Calculated properties

| formula | symmetry | case | functional | remark | result | experimental value |
|---|---|---|---|---|---|---|
| cubic AlP | - | - | r²SCAN+rVV10 | - | mean atomic volume 20.4 Å^3/atom | - |
| ThTe3 | P21/m | - | rVV10 | doubtful: differences from other cells or methods may come from unequal k-meshes, smearings or other settings | hole effective mass mh* harmonically averaged over directions 0.720 mₑ | - |
| MoSTe | P-3m1 | sheet, 5 layers | optB88-vdW | doubtful | conduction band minimum below the vacuum level 3.69 eV | - |
| ferroelectric orthorhombic HfO2(100) surface | - | 7.8 Å film | DFT (PBEsol) | - | conduction band minimum below the vacuum level 3.17 eV | HfO2 (phase not stated): electron affinity 2.5 eV |
| ZnSnO3(100) surface | C2/m, No. 12 | 6.3 Å film | DFT (PBE) | - | conduction band minimum below the vacuum level 5.57 eV | - |
| CsICl2(10-10) surface | R-3m, No. 166 | 3.6 Å film | r2SCAN meta-GGA | - | calculated Eg 3.24 eV | - |
| Mg3Cd3SeS5 | P31m, No. 157 | - | LAK | - | E_mix (ref. MgCdS2 and MgCdSe2, both P3m1) 3.018 meV/atom | - |
| Rb2PtC2 | P-3m1, No. 164 | - | DFT (PBE) | - | mean atomic volume 27.2 Å^3/atom | volume 26.08 Å³/atom (diffraction) |
| Ge3SSeTe(010) surface | Cm, No. 8 | 8.0 Å film | HSE06@PBE | - | calculated Eg 1.15 eV | - |
| ilmenite MgSnO3(0001) surface | - | 14.1 Å film | DFT (PBE) | doubtful: it includes the strain energy of another functional's geometry | surface energy γ 0.87 J/m^2 | - |
| Mg5ZnO6 | Amm2, No. 38 | neutral Mg-site vacancy (site 2 of 5), 48-atom cell, from the pure elements | r2SCAN meta-GGA | doubtful: it includes the strain energy of another functional's geometry | formation enthalpy 8.77 eV | - |
| CdHgS2 | P3m1 | (11-20) surface, 8.4 Å film | RPBE | - | ionization energy 5.86 eV | - |
| LaYAl2O6 | R32, No. 155 | Cd-for-Al substitution, 1 in 8 | r²SCAN+rVV10 | - | net spin magnetisation per cell 1 μB; max. atomic spin moment ms 0.126 μB | - |
| Hg2SeTe(11-20) surface | P3m1, No. 156 | 4.4 Å film | DFT-LDA | - | ionization energy 5.43 eV | - |
| CdHgZnTe3(010) surface | Cm, No. 8 | 9.2 Å film | HSE06@PBE | - | ionization energy 5.60 eV | - |
| Si2CGe | R3m, No. 160 | neutral Ge-site vacancy (site 2 of 2), 32-atom cell | DFT (PBEsol) | doubtful: the average over energy may be far from the value at the Fermi level itself, and can even change the other way | density of electronic states g(E) within roughly 0.4 eV on either side of the Fermi level 0.183 states/eV per atom | - |
| TaMo | Cmmm | Nb substituting for Ta, 1 in 16 | PET-OMat-S (machine-learned potential) | - | substitution energy E_sub 0.07 eV | - |
| Na4Mg4Sb3P | Cm, No. 8 | neutral Na-site vacancy (site 4 of 4), 48-atom cell | revPBE | doubtful | net spin magnetisation per cell 0.415 μB; max. atomic spin moment ms 0.042 μB | - |
| HfZrO4 | Pmn2_1, No. 31 | Sc-for-Zr substitution, 1 in 4 | mBJ | - | net spin magnetisation per cell 1 μB; max. atomic spin moment ms 0.216 μB | - |
| α-cristobalite GeO2(100) surface | P4_12_12, No. 92 | 10.0 Å film | PBEsol+D3(BJ) | doubtful: it includes the strain energy of another functional's geometry | surface energy γ 0.56 J/m^2 | - |
| scheelite-type PbWO4 | I41/a | - | MS2 | doubtful: it includes the strain energy of another functional's geometry | formation energy from the elements -1.94 eV per atom | formation enthalpy -1122 kJ/mol (298 K) |
| FeCo2(11-20) surface | P-6m2, No. 187 | 3.7 Å film | DFT (PBEsol) | - | average nearest-neighbour interatomic distance 2.352 Å; slab thickness between the outermost nuclei 2.440 Å; shortest interatomic distance 2.308 Å | - |
| Hf3As2 | C2/m, No. 12 | - | SevenNet-l3i5 (machine-learned potential) | - | formation energy from the elements -0.87 eV per atom | - |
| AuCuAl4 | I422 | - | PET-OMat-S (machine-learned potential) | - | formation energy from the elements -0.17 eV per atom | - |
| TiSi(010) surface | Cmmm, No. 65 | 6.3 Å film | DFT (PBE) | - | surface energy γ 1.12 J/m^2 | - |
| Sn2CGe(11-20) surface | R3m, No. 160 | 3.9 Å film | DFT (PBEsol) | - | conduction band minimum below the vacuum level 4.09 eV | - |
| SnSb2Te4 | R-3m, No. 166 | 2D sheet, 1 layer | HSE03 | - | ionization energy 5.04 eV | - |
| Ta2O5 | Pmmn | (010) surface, 13.0 Å film | r2SCAN meta-GGA | - | conduction band minimum below the vacuum level 4.43 eV | Ta2O5 (phase not stated): electron affinity 3.3 eV |
| TaNb2WRu2 | P4mm, No. 99 | Hf-for-Ta substitution, 1 in 4 | SCAN | doubtful: it includes the strain energy of another functional's geometry | substitution energy E_sub -0.50 eV | - |
| Sn2PbSeTe2 | P3m1 | neutral Pb-on-Sn antisite (next to 6 Te), 24-atom cell | LAK | - | calculated maximum bandgap in the neighbourhood of the Fermi energy 0.301 eV; calculated energy separation between the highest filled and lowest empty states 0.301 eV | - |
| wurtzite CdO | - | under -1% of biaxial strain in the (0001) plane | DFT (PBEsol) | doubtful | cell length c 5.781 Å | - |
| LaCuOSe | P4/nmm, No. 129 | - | DFT (PBEsol) | - | mean atomic volume 17.4 Å^3/atom | volume 18.19 Å³/atom (diffraction) |